DFT results

Crystal, Space group, Case, Theory, Mean atomic volume [Å3/atom], observed
Cs₄SnPbSb₄, "I222, no. 23", -, PET-OMAD-S (machine-learned potential), 46, -
AlSb, F-43m, +1% uniaxial strain along [110], r2SCAN, 30, unstrained AlSb (F-43m): volume 28.86 Å³/atom (diffraction)
TeO₃, "Pnma, no. 62", -, HSE06, 12, TeO3 (R-3c): volume 11.27 Å³/atom (diffraction)
SrAlGaPo₄, "I222, no. 23", -, HISS, 36, -
VRu₃B, "Pm3̄m, no. 221", -, LDA, 12, -
MgPdInSn, "P3m1, no. 156", -, HSE06, 23, -
Rh2ZnMg, P4/mmm, -, SCAN, 14, -
CoAsO4, C2/m, +2.4% biaxial strain in the (100) plane, MACE-MPA-0+D3(BJ) (machine-learned potential), 11, -
fluorite-type SrCl₂, "Fm3̄m, no. 225", -, r2SCAN, 29, volume 28.23 Å³/atom (diffraction)
Ge2S3, R-3m, -, rVV10, 20, -
InAlGa2Sb3As, Pm, -, PBEsol, 29, -
SrNb₂O₆, "C2/m, no. 12", -, PBEsol, 15, SrNb2O6 (P21/c): volume 13.18 Å³/atom (diffraction)